Within mBEEF, B2 MnPd (Pm-3m) (+2% biaxial strain in the (110) plane) (remark: not the ground state; doubtful) is found to have an average electron speed at the Fermi level of 5.532 10⁵ m/s.

In2Au (P4/mmm, No. 123) was studied in r2SCAN (remark: doubtful), where its average electron speed at the Fermi level equals 10.39 10⁵ m/s.

Hf2VAu (P4/mmm) was studied in LDA (VWN), where its average electron speed at the Fermi level equals 3.170 10⁵ m/s.

MoAl (Fd-3m) was studied in AM05 (remark: doubtful), where its average electron speed at the Fermi level equals 4.569 10⁵ m/s.

InPdHfMg (F-43m, No. 216) was studied in rSCAN (remark: doubtful), where its average electron speed at the Fermi level equals 6.171 10⁵ m/s.

Ti2Rh (I4/mmm) (-3.6% biaxial strain in the (001) plane) was studied in SG4, where its average electron speed at the Fermi level equals 4.592 10⁵ m/s, its E_strained − E_unstrained equals 38.29 meV/atom and its average in-plane normal stress (+ tensile, − compressive) equals -10.85 GPa.

B19 AuTi martensite (+1.5% biaxial strain parallel to (001), zero out-of-plane strain) was studied in r2SCAN, where its average electron speed at the Fermi level equals 3.668 10⁵ m/s, its spin polarization around the Fermi energy equals 5.76 %, its largest atomic spin magnetic moment equals 1.038 μB, its E_strained − E_unstrained equals 7.274 meV/atom and its average in-plane normal stress (+ tensile, − compressive) equals 4.375 GPa. Measurements on unstrained AuTi (orthorhombic Pmma) find an ordered moment of 0.15 μB (for Ti, neutron diffraction).

Within HSE06, GaNb (Cmcm, No. 63) ((010) biaxial strain, ε = -0.5%) is found to have an average electron speed at the Fermi level of 4.803 10⁵ m/s, an E_strained − E_unstrained of 0.872 meV/atom and an average in-plane normal stress (+ tensile, − compressive) of -1.716 GPa.

Within rev-vdW-DF2, Ni2LaSi (R-3m, No. 166) is found to have an average electron speed at the Fermi level of 4.230 10⁵ m/s.

Within LDA, Si2GeGa (Cm) (remark: doubtful) is found to have an average electron speed at the Fermi level of 8.545 10⁵ m/s.

Within PBEsol, RbAs (Cmcm, No. 63) (with the lattice vectors of CsAs) (remark: doubtful) is found to have an average electron speed at the Fermi level of 4.539 10⁵ m/s.

Within HSE06, NaSrBa2 (F-43m, No. 216) (with the lattice vectors of Ba2SrCa) (remark: doubtful) is found to have an average electron speed at the Fermi level of 3.141 10⁵ m/s.

Ba2ZnAu (P3m1) was studied in r2SCAN (remark: doubtful), where its average electron speed at the Fermi level equals 2.433 10⁵ m/s.

ZrSe (P4/nmm, No. 129) (with the lattice vectors of ZrS) was studied in optB88-vdW (remark: doubtful), where its average electron speed at the Fermi level equals 4.108 10⁵ m/s.

Within PBEsol, AgPtZn2 (P4/mmm, No. 123) (remark: doubtful) is found to have an average electron speed at the Fermi level of 10.57 10⁵ m/s.

Ba2CoGa (R3m) was studied in HSE06 (remark: doubtful), where its average electron speed at the Fermi level equals 2.567 10⁵ m/s.